monoclinic InGa4PSb4 (space group Cm, No. 8) | PBEsol | K_0: 54 GPa
monoclinic antimony(III) bromide (space group C2/m, No. 12), 2D form, 2 layers | PBE+D3(BJ) | computed E_g: 2.36 eV
K5NaMnCl8 (space group Immm) | PET-OMat-S (machine-learned potential) | polycrystalline shear modulus in the Voigt-Reuss-Hill approximation: 8.80 GPa | E_VRH: 22.41 GPa | max. Γ phonon freq. (computed cell): 189.7 1/cm | alloy formation enthalpy from the Fm-3m parent compounds Na6MnCl8 and K6MnCl8: 10.80 meV/atom | Poisson's ratio from the Hill-averaged bulk and shear moduli: 0.273 | longitudinal sound speed in the polycrystalline material: 3.797 km/s
hexagonal tripotassium phosphide (0001) (space group P63/mmc, No. 194), 5.1 Å film | PBEsol (remark: doubtful: it includes the strain energy of another functional's geometry) | surface energy per unit area: 0.24 J m-2
iron thiophosphate, 2D form | LDA | ionization energy: 4.79 eV
rhombohedral Hg2Zn3S5 (11-20) (space group R3m, No. 160), 3.9 Å film | r2SCAN | ionization energy: 6.07 eV
Hf2Nb3WN6 (space group P3m1) | PBE | D(E) averaged from about 0.4 eV below to about 0.4 eV above E_F: 0.322 states/eV per atom
ReO3 (space group P6322), Nb substituting for Re, under +1.5% of biaxial strain in the (0001) plane, 8.33% Nb | PBEsol | D(E) averaged from about 0.4 eV below to about 0.4 eV above E_F: 0.252 states/eV per atom
B2 RuGa, neutral gallium-site vacancy (V(Ga)), 32-atom cell, Ru-rich | PBE | defect formation energy: 2.50 eV
trigonal Al2NP (11-20) (space group P3m1, No. 156), 8.7 Å film | HSE06 | computed minimum direct band gap: 1.964 eV
trigonal Sn2CdSeTe2 (space group P3m1, No. 156), arsenic substituting for selenium (As(Se)), 1 in 4 | r2SCAN | lattice parameter a: 4.342 Å | unit-cell parameter c: 10.62 Å | mean distance between the dopant and its 6 nearest neighbours: 2.894 Å | ΔV/V (per-atom volumes): -1.324 %
tetragonal Rb4HCl3 (1 1 0) (space group P4/mmm, No. 123), 12.9 Å film | PBEsol | film thickness t from the outermost nuclear positions: 9.795 Å | shortest interatomic distance d_min: 2.905 Å
tetragonal ScAg2 (1 0 0) (space group I4/mmm, No. 139), 5.4 Å film | PBEsol (remark: doubtful: it includes the strain energy of another functional's geometry) | surface energy per unit area: 1.62 J m-2
rhombohedral manganese gallium sulfide (space group R3m, No. 160), 2D form, 1 layer | PBE+D3(BJ) | computed E_g: 0.00 eV; vs observed: bulk MnGa2S4 (I-4): band gap = 3.75 eV (single crystal, along c, spectroscopic ellipsometry)
rhombohedral Cd6SSe5 (space group R3, No. 146), gold substituting for cadmium (Au(Cd)) (site 3 of 4), 1 in 12 | PBEsol (remark: doubtful) | net spin magnetic moment per cell: 0.480 μ_B | maximum spin magnetic moment on a single atom: 0.095 μ_B
Y2BNBr2, 2D form | vdW-DF-cx | D(E) averaged from about 0.4 eV below to about 0.4 eV above E_F: 0.294 states/eV per atom
orthorhombic boron antimonide (space group Fmm2, No. 42), 2D form, 2 layers | rev-vdW-DF2 (remark: doubtful: the cell's symmetry or starting geometry may have kept it from a lower structure) | cleavage energy: 0.28 J m-2
orthorhombic Sr2HfO4 (0 1 0) (space group Pbam, No. 55), 10.3 Å film | PBE0@PBE | computed E_g: 5.05 eV
zircon-type hafnium(IV) silicate (1 1 0), 7.0 Å film | MACE-MPA-0 (machine-learned potential) | surface energy per unit area: 1.23 J m-2
In2TeS (space group Pmn21), (100) surface, 4.2 Å film | r2SCAN+rVV10 | electron affinity χ: 4.29 eV
rhombohedral LiBiHf2O6 (space group R3, No. 146), cadmium substituting for lithium (Cd(Li)), 1 in 4 | PBEsol (remark: doubtful) | net spin magnetic moment per cell: 0.260 μ_B | maximum spin magnetic moment on a single atom: 0.030 μ_B
CuPt-ordered GaAlAs2 (11-20), 10.2 Å film | PBE | electron affinity χ: 4.30 eV
rutile magnesium difluoride (space group P42/mnm, No. 136), neutral hydrogen at an interstitial site (H(i)), 24-atom cell | LDA | net spin magnetic moment per cell: 1 μ_B | maximum spin magnetic moment on a single atom: 0.330 μ_B
VW2Si6 (space group C2/m), (010) surface, 9.0 Å film | PBE (remark: doubtful: it includes the strain energy of another functional's geometry) | surface energy per unit area: 2.23 J m-2
CdS (space group P63/mmc), (11-20) surface, 11.5 Å film | PBEsol | ionization energy: 6.20 eV; vs observed: CdS (P63mc): ionisation energy = 7.21 eV
TiNb2CN2 (space group P-3m1), (10-10) surface, 5.4 Å film | LDA | D(E) averaged from about 0.2 eV below to about 0.2 eV above E_F: 0.535 states/eV per atom
rhombohedral YInAl2N4 (11-20) (space group R3m, No. 160), 7.8 Å film | PBE | ionization energy: 3.78 eV
AlB2-type TaB2 (space group P6/mmm), neutral B interstitial, 24-atom cell, B-rich | PBEsol (remark: doubtful) | defect formation energy: 6.33 eV
monoclinic ZnSiS3 (0 1 0) (space group Cc, No. 9), 16.7 Å film | PBEsol | ionization energy: 6.00 eV
tetragonal B2PN (space group P-4m2, No. 115), selenium substituting for phosphorus (Se(P)), 1 in 8 | B3LYP (remark: doubtful) | net spin magnetic moment per cell: 0.000 μ_B | maximum spin magnetic moment on a single atom: 0.000 μ_B
trigonal GeSi3C3Sn (space group P3m1, No. 156), antimony substituting for germanium (Sb(Ge)), 1 in 4 | PBE | D(E) averaged from about 0.4 eV below to about 0.4 eV above E_F: 0.189 states/eV per atom
VSeS (space group P-6m2), neutral Se vacancy (site 2 of 2), 36-atom cell | r2SCAN+rVV10 | D(E) averaged from about 0.4 eV below to about 0.4 eV above E_F: 0.278 states/eV per atom | spin polarization near E_F: -6.87 % | net spin magnetic moment per cell: 13.19 μ_B | maximum spin magnetic moment on a single atom: 1.587 μ_B